Calculated properties

Formula & Space group & Theory & Remark & Result & lab value \\
\hline
MnRuBr5 & C2 & r²SCAN+U+rVV10 & - & heat of formation -0.71 eV atom⁻¹ & - \\
Mn2FeGe & F-43m & r2SCAN meta-GGA & - & largest atomic magnetic moment 3.26 Bohr magnetons; saturation magnetisation μ_0M_s 0.00 T; magnitude of the spin polarisation P at the Fermi energy 0.0 %; energy gain of the FM state over the most stable alternative spin configuration -149 meV per magnetic atom & - \\
Rh4Pt2Al7 & R-3m & PBEsol, Reuss's bound at 300 K & - & PBEsol-calculated K_Reuss at 300 K 182.4 GPa & - \\
Tl2MnSnTe4 & I-42m & r2SCAN meta-GGA & - & magnetic moment per atom 0.00 μB/atom & - \\
InSnBr3 & R3c & a fit to the RPA's screening (on r²SCAN's bands) & - & inverse range of the dielectric screening 1.13 Å⁻¹ & - \\
Ge3O4F4 & P21/c & r²SCAN+rVV10 & - & modulus of rigidity 47 GPa; elastic modulus (E) 118 GPa & - \\
Ba2LuO3Br & P4/nmm & an optimally tuned hybrid (PBE-based, with a spin-orbit correction) & - & calculated energy difference ΔE_g between the smallest direct and fundamental band gaps using the optimally tuned (OT) hybrid 0.00 eV & - \\
Na5Mn3O8 & C2 & r²SCAN+U & the magnetic order is undecided & magnetic moment per atom 0.00 μB/atom & - \\
Sc2CoGa8 & P4/mmm & r2SCAN meta-GGA & - & compression modulus 96 GPa & - \\
GdV2B6 & P6/mmm & r2SCAN meta-GGA & - & modulus of rigidity 224 GPa; elastic modulus (E) 512 GPa & - \\
Be2VF7 & Imma & r²SCAN+U & - & volume per atom 23.3 Å^3/atom & - \\
wurtzite CdS & - & r2SCAN meta-GGA & - & volume per atom 25.4 Å^3/atom & volume = 25.12 Å³/atom (diffraction) \\
Na2CaAl6 & P-3m1 & r2SCAN meta-GGA & - & heat of formation -0.10 eV atom⁻¹ & - \\
RaCu2SnTe4 & I222 & r²SCAN+rVV10 & - & volume per atom 33.8 Å^3/atom & - \\
Na2HgBi & P4/mmm & r2SCAN meta-GGA & - & crystallographic density D_x 7.25 g cm⁻³; ΔE vs. competing phases 86 meV/atom; cohesion energy 1.51 eV atom⁻¹; density of states at the Fermi level 0.35 per eV per atom & - \\
K2CrRhF6 & Fm-3m & r²SCAN+U & - & crystallographic density D_x 3.88 g cm⁻³; ΔE vs. competing phases 170 meV/atom & - \\
Cs3Cu3Sb2 & R-3m & HSEsol & - & volume per atom 33.9 Å^3/atom & - \\
SnF3 & Fm-3m & DFT (PBE) & - & crystallographic density D_x 3.42 g cm⁻³; ΔE vs. competing phases -42 meV/atom; cohesion energy 4.08 eV atom⁻¹ & - \\
Ba2Cu3O4Br2 & P4/mmm & r²SCAN+rVV10 & - & largest atomic magnetic moment 0.63 Bohr magnetons; magnitude of the spin polarisation P at the Fermi energy 51 % & - \\
Be2GaPTe2 & P3m1 & r2SCAN meta-GGA & - & compression modulus 67 GPa & - \\
CsLuBiF7 & Cmcm & r2SCAN meta-GGA & - & volume per atom 18.2 Å^3/atom & - \\
KCeGeSe4 & P21 & r2SCAN meta-GGA & - & magnetic moment per atom 0.14 μB/atom & - \\
Fe2VO4 & C2/m & r²SCAN+U & - & magnetic moment per atom 0.14 μB/atom & Fe2VO4 (spinel, Fd-3m): saturation moment per atom = 0.103 μB \\
RaFeF6 & C2/m & r²SCAN+U & - & average discharge voltage to a 1.5 V cutoff vs. Li metal 3.53 V; Li storage capacity down to 1.5 V 271 mAh/g; ΔV/V (Li half-cell, discharged to 1.5 V) 7 % & - \\
Hf7Os4Ir5Sn4 & R3m & DFT (PBE) & - & crystallographic density D_x 15.36 g cm⁻³; ΔE vs. competing phases 49 meV/atom; cohesion energy 7.00 eV atom⁻¹; density of states at the Fermi level 0.44 per eV per atom & - \\
Rb2La2ZnS5 & P3m1 & r²SCAN+rVV10 & - & magnetic moment per atom 0.00 μB/atom & - \\
NaCa2Al3Si3 & P-62m & r2SCAN meta-GGA & - & crystallographic density D_x 2.18 g cm⁻³; ΔE vs. competing phases 40 meV/atom; cohesion energy 3.64 eV atom⁻¹; density of states at the Fermi level 0.31 per eV per atom & - \\
Rb2PdI4 & P4/mmm & r²SCAN+rVV10 & - & heat of formation -1.07 eV atom⁻¹ & - \\
CsFeZnP2 & P21/c & DFT (PBE) & - & calculated VBM–CBM gap 0.08 eV & - \\
KAlO2 & I-42d & r2SCAN meta-GGA & - & crystallographic density D_x 2.84 g cm⁻³; ΔE vs. competing phases -146 meV/atom; cohesion energy 5.34 eV atom⁻¹ & - \\
CsNaF2 & P4/nmm & r2SCAN meta-GGA & - & heat of formation -2.88 eV atom⁻¹ & - \\
TlVMo3S8 & R-3m & r²SCAN+rVV10 & - & volume per atom 21.9 Å^3/atom & - \\